{"compound": "CuAu-ordered In0.5Ga0.5P", "space_group": "P-4m2, #115", "system": "+3% biaxial strain in the (001) plane", "method": "HSE06@PBE", "calculated direct gap Eg,dir [eV]": 1.202, "observed": "unstrained In0.5Ga0.5P (alloy, F-43m): band gap 1.9 eV (298 K, direct, random alloy (disordered Ga/In))"}
{"compound": "rock salt CsF", "method": "HSE06@PBE", "calculated direct gap Eg,dir [eV]": 7.727}
{"compound": "La2SO6", "space_group": "C2/c, #15", "system": "+1.6% biaxial strain in the (010) plane, other dimensions held", "method": "DFT-PBE", "calculated direct gap Eg,dir [eV]": 4.804, "observed": "unstrained La2SO6 (monoclinic, C2/c): band gap 5.3 eV"}
{"compound": "Rb5CuSe3", "space_group": "P-62m, #189", "method": "DFT-PBE", "calculated direct gap Eg,dir [eV]": 0.435}
{"compound": "Cs2NaAlCl6", "space_group": "Fm-3m, #225", "system": "-3% biaxial strain in the (001) plane", "method": "PBE0@PBE", "calculated direct gap Eg,dir [eV]": 6.400}
{"compound": "Cd3Hg3Be5ZnS12", "space_group": "P31m", "system": "-1.5% biaxial strain in the (0001) plane", "method": "HSE06@PBE", "calculated direct gap Eg,dir [eV]": 1.663}
{"compound": "Ge7Si", "space_group": "P3m1", "method": "r2SCAN+D3(BJ)", "calculated direct gap Eg,dir [eV]": 0.408}
{"compound": "Cd2Zn3S4Se", "space_group": "R3m, #160", "system": "-3.6% biaxial strain in the (0001) plane", "method": "revPBE+D3(BJ)", "calculated direct gap Eg,dir [eV]": 0.685}
{"compound": "cubic PbTiO3", "space_group": "Pm-3m", "method": "GW (G0W0 from PBE)", "calculated direct gap Eg,dir [eV]": 3.076}
{"compound": "CsRbZrCl6", "space_group": "F-43m", "system": "-0.8% uniaxial strain along [110]", "method": "DFT-PBE", "calculated direct gap Eg,dir [eV]": 3.675}
{"compound": "LiH2N", "space_group": "I-4, #82", "system": "at 2 GPa", "method": "r2SCAN+rVV10", "calculated direct gap Eg,dir [eV]": 4.329}
{"compound": "AlPO4", "space_group": "I-4, #82", "method": "r2SCAN0", "calculated direct gap Eg,dir [eV]": 8.667}
{"compound": "GeSb2S2Te2", "system": "sheet, -1.6% biaxial strain in its plane", "method": "HSE06@PBE", "calculated direct gap Eg,dir [eV]": 1.496}
{"compound": "ordered Ga0.75Al0.25N", "space_group": "P-43m, #215", "system": "+1% biaxial strain in the (001) plane", "method": "DFT-PBEsol", "calculated direct gap Eg,dir [eV]": 2.195, "observed": "Ga0.75Al0.25N (alloy, P63mc): band gap 3.95 eV (film, 106 nm, 300 K, spectroscopic ellipsometry)"}
{"compound": "Li2CdSiO4", "space_group": "C2221, #20", "method": "HSE06@PBE", "calculated direct gap Eg,dir [eV]": 4.424}
{"compound": "ordered Sn0.625Ge0.375O", "space_group": "Cm, #8", "method": "HSE03", "calculated direct gap Eg,dir [eV]": 2.114}